First-principles data

Compound, Space group, System, experiment, Method, Remark, Magnetization M [μ_B/atom]
K₂MoBr₆, "R-3, rhombohedral", -, -, PBEsol+SOC, -, 0.22
NbRhBi, "F-43m, cubic", -, -, DFT (r2SCAN), doubtful, 0.33
Ba₂LaRuO₆, "P-1, triclinic", -0.5% equibiaxial strain in (100), -, r²SCAN+rVV10, not the ground state, 0.30
Mg₄Mn₄Si₃Ge, "I4mm, tetragonal", +1.5% uniaxial deformation along [110], -, hybrid DFT (HSE06), not the ground state, 1.37
Ni₃Co, "Pm-3m, cubic", with the lattice vectors of Ni₃Sn, "unstrained Ni3Co (alloy, Fm-3m): saturation moment per atom = 0.9625 μB (magnetic induction)", hybrid DFT (HSE06), "doubtful: the run may have ended in a false, metastable or unconverged electronic or spin state", 1.19
ScMnAsO, "P4/nmm, tetragonal", -0.5% equibiaxial strain in (001), -, DFT (r2SCAN), -, 0.94
Na2MnSnS4, I-4, on the lattice of Na2MnSnSe4, -, hybrid DFT (HSE06), doubtful: it relaxed to a cell whose proportions differ from the given one's by over 8%, 0.00
L10 FePt, "P4/mmm, tetragonal", +3% uniaxial deformation along [100], unstrained FePt (P4/mmm): net moment = 1.7 μB/atom, r²SCAN-L, -, 1.71
Ti₂V₃S₄Se₆, "P3m1, trigonal", -, -, PBEsol+SOC, -, 0.18
CsAuMnTe₂, "Cmme, orthorhombic", with the lattice vectors of CsAuHgTe₂, -, DFT (PBEsol), -, 1.00
inverse Heusler Fe₂CoGa, -, -, "Fe2CoGa (L2_1, Fm-3m): saturation moment per atom = 1.27 μB", WC, -, 1.39
PdNi₂Al, "P4/mmm, tetragonal", pressurized to 2.5 GPa, -, hybrid DFT (HSE06), -, 0.32
L12-ordered PtFe₃, -, -, "saturation moment per atom = 2.2 μB (Cu3Au (L1_2) type, ordered, extrapolated to 0 K, magnetization)", vdW-DF-cx, -, 2.12
FeNi₄, "Immm, orthorhombic", +3% equibiaxial strain in (100), "unstrained Fe0.2Ni0.8 (alloy, Fm-3m): saturation moment per atom = 1.06 μB (magnetization below 5 K)", WC, -, 1.07
CoS, "P6₃/mmc, hexagonal", with the lattice vectors of TaS, -, DFT (PBEsol), -, 0.69
MnSi₄, "Im-3m, cubic", -, -, DFT (LDA), -, 0.23
DyCuP₂, "I-4m2, tetragonal", -, -, DFT (r2SCAN), -, 1.18
Ir₁₀CoNi, "I4/mmm, tetragonal", -, -, TASK, -, 0.31
TiIrCoAl, F-43m, -, -, WC, -, 0.25
RbReCl₆, "R-3, rhombohedral", +0.5% equibiaxial strain in (10-10), -, DFT (PBEsol), -, 0.25
TmZn₂, "Imma, orthorhombic", -, -, DFT (LDA), -, 0.43
hexagonal InFeO₃, "P6₃/mmc, hexagonal", pressurized to 3 GPa, -, rSCAN, not the ground state, 0.99
CaTi₂Au₃, "P4/mmm, tetragonal", -, -, hybrid DFT (HSE06), -, 0.43
GdOF, R-3m, -, -, hybrid DFT (HSE06), -, 2.33